First-principles data

Calculations on rutile tin(IV) oxide (+2.4% axial strain in the [100] direction) with HSE yield a calculated smallest valence-to-conduction band gap at the same k-point of 2.822 eV. Measurements on unstrained SnO2 (P42/mnm) find a band gap of 3.6 eV (bulk).
Calculations on tetragonal CaCsP in No. 129 ((001)-plane biaxial strain: -0.5%) with PBEsol+SOC yield a calculated smallest valence-to-conduction band gap at the same k-point of 1.780 eV.
With r²SCAN, we obtain for trigonal Al2GaN3 in No. 164 (-1% axial strain in the [11-20] direction) a strain energy Es of 1.488 meV atom⁻¹ and a uniaxial stress (tension positive) of -5.370 GPa.
With GGA-PBEsol, we obtain for CrB-type tantalum monoboride ((001)-plane biaxial strain: +0.8%) a mean atomic volume of 11 Å³/atom. Experimentally, unstrained TaB (Cmcm) has a volume of 11.21 Å³/atom (diffraction).